Calculated properties

r2SCAN+U gives 2H-copper(I) ferrite (space group P63/mmc, #194) a frequency of the most intense IR-active mode of 345 cm⁻¹, an integrated molar absorption coefficient of the strongest IR line of 1984 km/mol per formula unit, a volume-normalised total infrared band strength of 57.24 km/mol per Å³, a fraction of the total IR intensity in the strongest line of 76 % and an ω_max(Γ) without LO-TO splitting of 729 cm⁻¹. Experiment gives CuFeO2 (delafossite 3R rhombohedral, R-3m) a highest zone-centre phonon of 692 cm⁻¹ (single crystal, 300 K, polarized micro-Raman). DFT-r2SCAN predicts that tetragonal KSr3Ta4O12 (space group P4/mmm, #123) has a volume per atom of 13.0 Å³ per atom. strained cells' levels (r2SCAN, without spin-orbit coupling) gives half-Heusler TiNiSi (temperature: 300, bands: hse06, carriers: holes, doping: 19) a deformation potential E_def of the valence band of 2.1 eV. r2SCAN+rVV10 gives trigonal Sn4SbTe7 (space group P-3m1, #164) a rigidity modulus of 9 GPa and a modulus of elasticity in tension of 25 GPa. r2SCAN+rVV10 gives orthorhombic BaMn2OTe2 (space group Pmmn, #59) a largest atomic magnetic moment of 3.66 μB, a magnetisation μ_0M of 0.00 T and a ferromagnetic stabilization energy relative to the lowest competing magnetic order of -196 meV per magnetic atom. DFT-r2SCAN gives the (105) surface of V2Mo3H (space group I-4m2) a specific surface energy of 2.70 J m⁻². r2SCAN+rVV10 gives tetragonal CuAu3Ga3AlTe8 (space group P-4, #81) a bulk modulus B of 57 GPa. DFT-r2SCAN gives the (100) facet of orthorhombic Pa2Si2O9 (space group Pmmn, #59) an ionization energy of 7.39 eV. DFT-HSE06 gives cubic NaSiC2 (space group F-43m, #216) a calculated smallest valence-to-conduction band separation at the same k-point of 1.87 eV. DFT-r2SCAN gives the (10-11) facet of hexagonal CaAsPO6 (space group P-6c2, #188) a specific surface energy of 0.83 J m⁻². PBE0 gives NaLi(N3)2 (space group Pnma) an E_g^PBE0 of 5.88 eV. DFT-r2SCAN gives orthorhombic Cs2(NO3)Br (space group Pnma, #62) a r2SCAN electronic dielectric constant of 2.56.